Computed values

With r²SCAN+SOC, we obtain for CaAu2AgZn2 (space group P-3m1) (-3% (0001) biaxial strain) a volume per atom of 18.7 Å³ per atom.
Calculations on Hg3Zn2Te5 (space group I-4m2) (-1.2% [001] uniaxial strain) with BEEF-vdW yield a volume per atom of 34.8 Å³ per atom.
Calculations on Sr2AgCu (space group R3m) with DFT-r2SCAN yield a volume per atom of 34.0 Å³ per atom.
With DFT-r2SCAN, we obtain for B4 magnesium selenide a volume per atom of 26.2 Å³ per atom.
With DFT (LDA), we obtain for PbHgZn2S4 (space group R3m) a volume per atom of 23.0 Å³ per atom.
Experiment gives unstrained VRh (P4/mmm) a volume of 13.58 Å³/atom (diffraction). With DFT-r2SCAN, we obtain for VRh (space group P2/m) (+2% biaxial strain in the (001) plane) a volume per atom of 13.7 Å³ per atom.
Calculations on BeAu2GeO4 (space group I-4) with DFT-HSE06 yield a volume per atom of 12.0 Å³ per atom.
With BEEF-vdW, we obtain for YLuPdZnO6 (space group R3) a volume per atom of 12.4 Å³ per atom.
With r²SCAN+D3(BJ)-ATM, we obtain for LaYBiSe (space group Cm) a volume per atom of 29.6 Å³ per atom.
Calculations on YAsO2S (space group P3m1) with DFT-r2SCAN yield a volume per atom of 15.8 Å³ per atom.
In the lab, unstrained Si (Ia-3) shows a volume of 18.26 Å³/atom (diffraction). With PET-MAD-S 1.6 (machine-learned potential), we obtain for BC8 elemental silicon (+2.4% [111] uniaxial strain) a volume per atom of 18.6 Å³ per atom.
Calculations on LiAuTe (space group P63mc) with PBEsol+D3(BJ) yield a volume per atom of 20.9 Å³ per atom.